First-principles data

Crystal, Symmetry, Case, experiment, Method, Remark, Result
hcp La, P63/mmc, "-2.25% biaxial strain in the (10-10) plane, other dimensions held", -, PET-MAD-S 1.6 (machine-learned potential), -, E_strain 7.187 meV atom⁻¹; mean in-plane stress σ∥ (positive = tensile) -1.323 GPa
Sc2GaC2, I4/mmm, -, -, PET-OMAD-S (machine-learned potential), -, elastic constant C44 76.05 GPa; VRH Poisson's ratio 0.205; longitudinal acoustic velocity (polycrystalline average) 7.565 km/s; vt (polycrystal) 4.609 km/s; Debye temperature from elastic wave velocities 638.0 K
half-Heusler TiNiSb, -, -, -, GGA-PBEsol, -, elastic constant C44 62.92 GPa; VRH Poisson's ratio 0.302; longitudinal acoustic velocity (polycrystalline average) 5.481 km/s; vt (polycrystal) 2.920 km/s; Debye temperature from elastic wave velocities 378.6 K
half-Heusler ScAuSn, F-43m, at 1.5 GPa, ScAuSn (F-43m) at ambient pressure: volume 22.04 Å³/atom (diffraction), r²SCAN, -, cell volume per atom 22.2 A^3/atom
cubic BAs, F-43m, under 4 GPa pressure, BAs (F-43m) at ambient pressure: volume 13.63 Å³/atom (diffraction), GGA-PBEsol, -, cell volume per atom 13.2 A^3/atom
AlSb, -, ε_biax = +1.5% in the (001) plane, "unstrained AlSb (F-43m): shear modulus 33 GPa (polycrystal, 298 K), Poisson's ratio 0.268 (isotropic average of measured elastic constants); unstrained AlSb (zincblende, F-43m): Young's modulus 79.4 GPa (isotropic polycrystal average)", GGA-PBEsol, -, G_Hill 28.93 GPa; Young's modulus E in the Hill approximation 72.91 GPa; E_strain 3.110 meV atom⁻¹; mean in-plane stress σ∥ (positive = tensile) 1.146 GPa; VRH Poisson's ratio 0.260
zinc blende BeTe, -, ε_biax = +1.2% in the (110) plane, -, GFN1-xTB (tight binding), -, cell volume per atom 21.8 A^3/atom
BaMg2, P63/mmc, -, -, DFT-LDA, -, theoretical electronic band gap 0.00 eV
CsCl-type CsBr, Pm-3m, under 2 GPa pressure, -, PBEsol+D3, -, hole conductivity effective mass (directional harmonic mean) 0.872 m_e
Ta3Mo, P4/mmm, -, -, r²SCAN, -, density of states N(E) averaged over approximately EF ± 0.2 eV 1.079 states/eV per atom; Fermi velocity averaged over the Fermi surface 5.563 10⁵ m/s
AlB2-type ZrB2, P6/mmm, -, volume 10.18 Å³/atom (diffraction), GGA-PBEsol, -, cell volume per atom 10.1 A^3/atom
PbZnSe2, P-4m2, -, -, DFT-LDA, -, frequency of the lowest Γ-point optical mode (negative values denote imaginary frequencies) 30.60 cm⁻¹
Re, Im-3m, -, Re (P63/mmc): volume 14.71 Å³/atom (diffraction), PET-MAD-S 1.6 (machine-learned potential), -, cell volume per atom 14.8 A^3/atom
ZrVC2, P4/mmm, -, -, GGA-PBEsol, -, cell volume per atom 10.8 A^3/atom
orthorhombic MoB, -, -, -, GGA-PBEsol, -, frequency of the lowest Γ-point optical mode (negative values denote imaginary frequencies) 207.4 cm⁻¹; electron-phonon interaction constant lambda 0.560; electron mean free path at 300 K 6.431 nm
MoCoNiCu, I-4m2, -, -, GGA-PBEsol, -, orientation-averaged ρλ product 9.477 10⁻¹⁶ Ω m²; basal-plane ρλ 6.907 10⁻¹⁶ Ω m²; c-axis resistivity–mean free path product 37.04 10⁻¹⁶ Ω m²; VRH Poisson's ratio 0.338; longitudinal acoustic velocity (polycrystalline average) 6.124 km/s; vt (polycrystal) 3.028 km/s
IrPt3, Pm-3m, -, -, PET-OMAD-S (machine-learned potential), -, cell volume per atom 14.8 A^3/atom
Hf2Cd, I4/mmm, -, -, GGA-PBEsol, -, density of states N(E) averaged over approximately EF ± 0.2 eV 0.661 states/eV per atom; Fermi velocity averaged over the Fermi surface 3.612 10⁵ m/s; G_Hill 46.50 GPa; Young's modulus E in the Hill approximation 120.6 GPa; elastic constant C11 193.4 GPa; elastic constant C12 27.87 GPa
TlBiS2, R-3m, under 4 GPa pressure, -, GGA-PBEsol, without LO-TO splitting, highest phonon wavenumber at q = 0 (without LO–TO splitting) 250 cm⁻¹
hcp Lu, -, "+3% (0001) biaxial strain, out-of-plane dimension fixed", -, revPBE, -, density of states N(E) averaged over approximately EF ± 0.2 eV 1.663 states/eV per atom; Fermi velocity averaged over the Fermi surface 3.056 10⁵ m/s
β-Sn, I41/amd, -, -, PBE+D3(BJ), -, "density of states N(E) averaged over approximately EF ± 0.2 eV 0.473 states/eV per atom; Fermi velocity averaged over the Fermi surface 12.85 10⁵ m/s; Drude plasma energy ħω_p averaged over directions 9.090 eV; ħω_p,ab 9.340 eV; c-axis unscreened plasma energy 8.568 eV; orientation-averaged ρλ product 8.236 10⁻¹⁶ Ω m²"
LaAuGe, P6_3mc, ε_biax = -0.75% in the (0001) plane, -, PET-MAD-S 1.6 (machine-learned potential), doubtful, E_strain 1.406 meV atom⁻¹; mean in-plane stress σ∥ (positive = tensile) -1.283 GPa
hcp Zn, -, -, -, GGA-PBE, -, density of states N(E) averaged over approximately EF ± 0.4 eV 0.190 states/eV per atom
SnSb, I4mm, -, -, DFT-LDA, -, density of states N(E) averaged over approximately EF ± 0.2 eV 0.316 states/eV per atom; Fermi velocity averaged over the Fermi surface 13.06 10⁵ m/s